crystal, symmetry, system, method, result, lab value
NaIO4, "P21/c, no. 14", -, r²SCAN, density ρ 4.66 g/cm3; formation energy with respect to competing phases 120 meV per atom; cohesion energy 2.96 eV per atom, "NaIO4 (scheelite type, I41/a): density 4.174 g/cm³ (single crystal, X-ray density, X-ray diffraction)"
lanthanum palladium oxide LaPd3O4, "Pm-3n, no. 223", -, r²SCAN, net magnetization 0.00 μB/atom, -
yttrium manganese oxide Y2Mn2O5, "C2/m, no. 12", -, r²SCAN+U, density ρ 4.96 g/cm3; formation energy with respect to competing phases 97 meV per atom, -
intermetallic Na2AgPb, "Cmcm, no. 63", -, r²SCAN, density ρ 5.69 g/cm3; formation energy with respect to competing phases 46 meV per atom; cohesion energy 2.10 eV per atom; electronic DOS g(EF) 0.26 per eV per atom, -
sodium manganese bismuth arsenide Na2Mn2BiAs, "P4mm, no. 99", -, r²SCAN+rVV10, maximum local magnetic moment 4.04 μ_B; μ0M 0.00 T; E(lowest non-FM order) − E(FM) -350 meV per magnetic atom, -
Cm2NiRu3, R-3m, -, r²SCAN, cell volume per atom 17.3 Å^3/atom, -
lithium cobalt oxide Li2CoO3, "C2/m, no. 12", "u: 12.0, double counting: following, kelvin: 600", "PBEsol+DMFT at 600 K with U = 12 eV, paramagnetic", "DMFT gap in the paramagnetic phase 0.3 eV; max. long-lived local moment mz (DMFT, PM phase) 1.0 μ_B; largest equal-time local moment along one axis in DMFT 1.57 μ_B", -
potassium lanthanum technetium oxide KLaTc2O6, "R32, no. 155", -, r²SCAN, density ρ 6.33 g/cm3; formation energy with respect to competing phases 32 meV per atom; cohesion energy 5.73 eV per atom, -
potassium bismuth hafnium sulfide KBiHfS4, "Pmma, no. 51", -, r²SCAN+rVV10, calculated E_gap 1.71 eV, -
vanadium oxide VO, "P63/mmc, no. 194", -, r²SCANh, calculated minimum direct band gap 3.17 eV; density ρ 5.67 g/cm3, "VO (rock-salt, Fm-3m): density 5.758 g/cm³ (287 K)"
SrSiO3, Cm, -, PBE, cell volume per atom 15.3 Å^3/atom, "SrSiO3 (C2/c): volume 14.92 Å³/atom (293 K, diffraction)"
RbLiBr2, Cmcm, -, HSE06, calculated E_gap 5.58 eV, -
intermetallic Ba3Ir4Sn4, "I-43m, no. 217", -, r²SCAN, net magnetization 0.00 μB/atom, -
beta′-MoO3, P21/c, -, r²SCAN+U, cell volume per atom 13.4 Å^3/atom, volume 13.34 Å³/atom (diffraction)
OsTiSrNaO6, "C2/m, no. 12", -, r²SCAN+U, formation energy from the elements -2.49 eV per atom, -
Nb3Ta2C3Te4, "P3m1, no. 156", -, PBE, net magnetization 0.00 μB/atom, -